Simulation summary

| Crystal | Space group | Case | Theory | Remark | Result | expt. |
|---|---|---|---|---|---|---|
| zirconium niobium nitride Zr₃Nb₂N₅ | No. 166 | - | LDA | - | calculated E_gap 0.00 eV | - |
| Cd3 S1 Se3 Zn1 | No. 6 | (001) in-plane biaxial strain of +1.6% | GGA-PBE | - | calculated E_gap 0.53 eV | - |
| Ge1 O4 Ti1 | No. 65 | - | GGA-PBEsol | doubtful | ΔEf -2.46 eV/atom | - |
| Hf1 S3 Se1 Zr1 | No. 156 | (0001) in-plane biaxial strain of +1.2% | GLLB-SC | - | calculated E_gap 1.42 eV | - |
| lutetium gold germanide LuAuGe | No. 186 | - | r²SCAN | - | volume per atom 20.0 Å^3/atom | volume = 19.68 Å³/atom (diffraction) |
| indium gallium aluminum nitride InGaAl₂N₄ | No. 160 | - | PET-OMAD-S (machine-learned potential) | - | ΔEf -0.81 eV/atom | - |
| Ge1 O4 Zr1 | No. 125 | - | LAK | doubtful: it includes the strain energy of another functional's geometry | ΔEf -2.85 eV/atom | - |
| ordered AlP₀.₅As₀.₅ | No. 156 | - | HSE03 | - | calculated E_gap 2.23 eV | - |
| Ga6 S1 Se5 | No. 8 | - | PET-OMat-S+D3(BJ) (machine-learned potential) | - | Voigt–Reuss–Hill shear modulus 19.49 GPa; Hill Young's modulus EH 48.68 GPa | - |
| zirconium chloride ZrCl₄ | No. 13 | at 8 GPa | HSE06@PBE | - | calculated Eg (direct) 4.487 eV | - |
| ordered Mo₀.₅W₀.₅S₂ | No. 12 | (100) in-plane biaxial strain of -0.5% | PBE+D3(BJ) | - | hole effective mass (harmonic mean over directions) 0.710 m_e; ΔE vs. the undeformed cell 0.914 meV per atom; mean biaxial stress (tension positive) -1.491 GPa | - |
| potassium silver manganese oxide KAg₇Mn₂O₆ | No. 12 | - | PBE+U | - | volume per atom 15.7 Å^3/atom | - |
| lutetium zirconium selenide Lu₃ZrSe₄ | No. 221 | - | GGA-PBEsol | - | ΔEf -1.48 eV/atom | - |
| intermetallic Th₂Al | No. 140 | - | SevenNet-l3i5 (machine-learned potential) | - | Voigt–Reuss–Hill shear modulus 21.87 GPa; Hill Young's modulus EH 59.56 GPa; elastic stiffness constant C11 103.7 GPa; elastic stiffness constant C12 74.40 GPa; elastic stiffness constant C13 55.77 GPa; elastic stiffness constant C33 81.70 GPa | - |
| strontium manganese arsenide SrMn₂As₂ | No. 164 | (0001) in-plane biaxial strain of +1.6% | GGA-PBE | - | largest on-site spin moment 3.656 Bohr magnetons; ΔE vs. the undeformed cell 3.037 meV per atom; mean biaxial stress (tension positive) 1.634 GPa | unstrained SrMn2As2 (trigonal CaAl2Si2-type, P-3m1): ordered moment = 3.6 μB (for Mn, neutron diffraction) |
| Os4GeSi3 | R3 | +3% biaxial strain in the (11-20) plane | mBJ | doubtful | hole effective mass (harmonic mean over directions) 0.768 m_e | - |
| zirconium tin selenide ZrSnSe₄ | - | 2D form, -2.4% in-plane biaxial strain | PW91 | - | electron work function 5.66 eV | - |
| AgCu3O2 | R-3m | at 16 GPa | B3LYP | - | calculated Eg (direct) 2.264 eV | - |
| indium gallium aluminum nitride InGa₃Al₂N₆ | No. 8 | +2% strain along the [010] axis, no transverse cell relaxation | MACE-MPA-0 (machine-learned potential) | - | ΔE vs. the undeformed cell 4.407 meV per atom; uniaxial stress (tension positive) 5.807 GPa | - |
| tin cadmium oxide SnCdO₂ | No. 99 | lattice parameters set to SnZnO₂ values | PBE+D3(BJ) | - | electron band mass 0.34 m_e | - |
| Tl2Ga2SeTe3 | Fmm2 | - | optB86b-vdW | doubtful: the k-points may have missed a band edge, or a crossing of bands | calculated E_gap 0.31 eV | - |
| Cl1 H2 Na1 O1 | No. 63 | - | MACE-MPA-0+D3(BJ) (machine-learned potential) | - | ΔEf -1.55 eV/atom | - |
| intermetallic Li₂RhGa | No. 216 | (001) in-plane biaxial strain of +3% | PET-OMat-S (machine-learned potential) | - | volume per atom 13.8 Å^3/atom | unstrained Li2RhGa (F-43m): volume = 13.72 Å³/atom (diffraction) |
| aluminum niobium oxide AlNbO₄ | No. 14 | - | GGA-PBE | doubtful: it includes the strain energy of another functional's geometry | ΔEf -2.55 eV/atom | - |
| lithium vanadium bromide LiVBr₄ | No. 109 | - | GGA-PBE | - | largest on-site spin moment 1.854 Bohr magnetons | - |
| RbNiI3 | P63/mmc | - | r²SCAN | - | volume per atom 37.3 Å^3/atom | - |
| SrAlGeH | P3m1 | - | GGA-PBEsol | - | cell parameter a 4.231 Å; lattice parameter c 4.842 Å; density 4.163 g/cc; mean nearest-neighbour distance 2.122 Å | a = 4.244 Å (powder diffraction) |
| Pb1 Se1 Sn1 Te1 | No. 123 | +3% strain along the [001] axis, no transverse cell relaxation | LDA | - | ΔE vs. the undeformed cell 10.39 meV per atom; uniaxial stress (tension positive) 3.598 GPa | - |
| calcium cobalt germanide Ca₃Co₂Ge₃ | No. 63 | - | GGA-PBE | - | net spin moment 0.00 μB per atom | - |
| intermetallic PdAuSn₈ | No. 21 | at 2 GPa | r²SCAN | doubtful | total DOS at the Fermi energy 0.409 states/eV per atom | - |
| potassium platinum hydride K₂PtH₆ | No. 225 | - | WC | - | calculated E_gap 3.98 eV | - |
| titanium tin selenide TiSnSe₄ | - | 2D form, +1.2% in-plane biaxial strain | GGA-PBEsol | - | electron work function 5.92 eV | - |